First-principles data

Task: estimate the PW91 result for La4Mn3FeSi4 (I-42m).
Answer: density of electronic states g(E) within roughly 0.4 eV on either side of the Fermi level 0.904 states/eV per atom, spin polarisation near the Fermi level -40.45 % and largest local magnetic moment (spin contribution) 2.156 μB

Task: estimate the PBEsol result for In5Al2N7 (C2) (+0.8% biaxial strain in the (001) plane).
Answer: longest center-to-vertex distance in the In coordination polyhedron 2.185 Å and lattice strain perpendicular to the (001) planes -0.831 %

Task: estimate the PBEsol result for monoclinic HfO2 (P21/c) ((100) plane strained biaxially by -1.5%).
Answer: average electron effective mass 1.46 m_0

Task: estimate the r²SCAN result for LiAlGe (F-43m).
Answer: average volume per atom 17.9 A^3/atom
In experiments on it, the volume is 17.81 Å³/atom (293 K, diffraction).